How well do first-principles methods describe CePd3As2 (C2/m)?

### Volume
| source | value | notes |
|---|---|---|
| r2SCAN | 18.35 Å³/atom | calculated |
| expt. | 18.14 Å³/atom | diffraction |